With r2SCAN+U, we obtain for V2O3 (Ibca) an average volume per atom of 10 A^3/atom. Experimentally, V2O3 (R-3c) has a volume of 9.86 Å³/atom (diffraction).
Calculations on FeCo4SiB2 (I4/mcm) with DFT (r2SCAN) yield an average volume per atom of 10 A^3/atom.
Calculations on BiGaO3 (Pcca) with r2SCAN+rVV10 yield a total magnetic moment per atom of 0.0 Bohr magnetons per atom.
Calculations on C₂NiSc (Amm2) with r2SCAN, harmonic yield a r2SCAN frequency of the lowest optical mode at Γ (negative values denote imaginary frequencies) of 218 cm^-1, a r2SCAN wavenumber of the highest optical mode at Γ excluding the non-analytical term of 1387 cm^-1, a minimum r2SCAN phonon frequency at cell-doubling zone-boundary points (negative if imaginary) of -77 cm^-1, a largest imaginary phonon frequency (r2SCAN, given as negative, 0 if none) of -77 cm^-1 and a highest frequency in the r²SCAN phonon dispersion of 1387 cm^-1.
Calculations on LaNbSn₂ (I4₁/amd) with DFT (r2SCAN) yield a D_calc of 7.13 g/cm^3, an energy relative to competing phases of 68 meV per atom, a cohesive energy (E_coh) of 4.76 eV atom⁻¹ and a total DOS at the Fermi energy of 0.67 per eV per atom.
Calculations on simple hexagonal Sn with r2SCAN+rVV10 yield a D_calc of 7.29 g/cm^3, a cohesive energy (E_coh) of 3.39 eV atom⁻¹ and a total DOS at the Fermi energy of 0.464 per eV per atom. Experiment gives Sn (I41/amd) a cohesive energy of 3.12 eV per atom (heats of formation). Experiment gives Sn (white, I41/amd) a density of 7.304 g/cm³ (293.15 K).
With hybrid DFT (HSE06), we obtain for Y2Mn2O5 (Pnma) a calculated direct band gap of 3.05 eV and a D_calc of 4.89 g/cm^3.
With DFT (r2SCAN), we obtain for IrO₅Y₂ (P1̄) an average volume per atom of 13 A^3/atom.
With DFT (r2SCAN), we obtain for CaGd₄I₂₀Ru₄Y₁₁ (P1) a D_calc of 5.40 g/cm^3 and a cohesive energy (E_coh) of 4.10 eV atom⁻¹.
With AMSET (on r2SCAN's bands), we obtain for Cd₄HgS₅ (I4̄) (light: lamp, lifetime: 1, gap: HSE06, bands: semilocal) an electron mobility in the cell of 259.7 cm2/V·s and a hole mobility μ_p in the solar cell of 15.6 cm2/V·s.
Calculations on CuAu-ordered CuInS2 (P-4m2) with AFQMC on cohesion (with the RPA's size correction) yield an atomisation energy per atom calculated with AFQMC of 3.72 eV atom⁻¹ and a fraction of the cohesive energy due to electron correlation of 45 %.
Calculations on AlInSSe₂ (Cmc2₁) with r2SCAN+rVV10 yield an average volume per atom of 25 A^3/atom.
Calculations on MgSc₅Si (Cmcm) with DFT (r2SCAN) yield an average volume per atom of 23 A^3/atom.
Calculations on CuAl2SbO6 (R3) with r2SCAN+rVV10 yield a D_calc of 5.69 g/cm^3, an energy relative to competing phases of 148 meV per atom and a cohesive energy (E_coh) of 5.36 eV atom⁻¹.
Calculations on CP₂Sr₂Y₂ (P4mm) with DFT (r2SCAN) (remark: the magnetic order is undecided) yield a site magnetic moment (max.) of 0.04 Bohr magnetons, a saturation magnetisation μ_0M_s of 0.03 T and an absolute spin polarisation at the Fermi level of 16 %.
Calculations on Al₄Ir₃Mn₄ (P4/mmm) with DFT (r2SCAN) yield a site magnetic moment (max.) of 3.71 Bohr magnetons, a saturation magnetisation μ_0M_s of 0.06 T, an absolute spin polarisation at the Fermi level of 20 % and a min(E_non-FM) − E_FM of -175 meV per magnetic atom.
Calculations on Mg₅P₂Si (R3̄m) with r2SCAN+rVV10 yield a formation enthalpy of -0.5 eV atom⁻¹.
Calculations on Br₂Hf₂Se (P6₃/mmc) with r2SCAN+D4 yield a G of 22 GPa and an elastic modulus of 58 GPa.
Calculations on GeO₆Y₂Zn (C2/c) with DFT (r2SCAN) yield a total magnetic moment per atom of 0.0 Bohr magnetons per atom.
Calculations on Cr₄FeNaS₈(0 0 1) surface (Cm) with DFT (r2SCAN) (remark: may be polar) yield a surface energy σ of 0.4 J/m^2.
Calculations on CuHg3AlO5 (P21) with r2SCAN+rVV10 yield a site magnetic moment (max.) of 0.59 Bohr magnetons, a saturation magnetisation μ_0M_s of 0.00 T and a min(E_non-FM) − E_FM of -25 meV per magnetic atom.
With DFT (r2SCAN), we obtain for As₃Sc₃Sr (P4/mmm) a formation enthalpy of -1.4 eV atom⁻¹.
Calculations on L12 Fe₃Ge with DFT (r2SCAN) yield a bulk modulus B_0 of 167 GPa.
Calculations on Gd2GeO5 (P21/c) with DFT (r2SCAN) yield a D_calc of 7.10 g/cm^3, an energy relative to competing phases of -5 meV per atom and a cohesive energy (E_coh) of 6.36 eV atom⁻¹. Measurements on it find a density of 7.07 g/cm³.
With DFT (r2SCAN), we obtain for GeMn₉Nb₅Sn₄Ti (I4̄) a highest zone-centre vibrational wavenumber excluding the longitudinal-optical (LO) shift of 266 cm^-1.
With DFT (r2SCAN), we obtain for As₂BeLa (P4/nmm) a D_calc of 6.09 g/cm^3, an energy relative to competing phases of 150 meV per atom, a cohesive energy (E_coh) of 4.25 eV atom⁻¹ and a total DOS at the Fermi energy of 0.27 per eV per atom.
Calculations on the (110) surface of fluorite CdF2 (Fm-3m) with DFT (r2SCAN) yield a surface energy σ of 0.6 J/m^2.
With r2SCAN+U, we obtain for Co₄Cu₃O₇ (P3m1) a bulk modulus B_0 of 183 GPa.
Calculations on C₂Er₂Lu (Fddd) with DFT (r2SCAN) yield a D_calc of 9.29 g/cm^3, an energy relative to competing phases of 14 meV per atom and a total DOS at the Fermi energy of 0.05 per eV per atom.
With DFT (r2SCAN), we obtain for Ga₂O₅Pd (C2/m) a D_calc of 6.06 g/cm^3, an energy relative to competing phases of 9 meV per atom and a cohesive energy (E_coh) of 4.46 eV atom⁻¹.
With DFT (r2SCAN), we obtain for BaNi₂O₂ (I4₁/amd) a site magnetic moment (max.) of 0.88 Bohr magnetons, a saturation magnetisation μ_0M_s of 0.29 T and a min(E_non-FM) − E_FM of 28 meV per magnetic atom.
Calculations on Cs2S2 (Immm) with r2SCAN+rVV10 yield an average volume per atom of 41 A^3/atom. In the lab, it shows a volume of 43.97 Å³/atom (diffraction).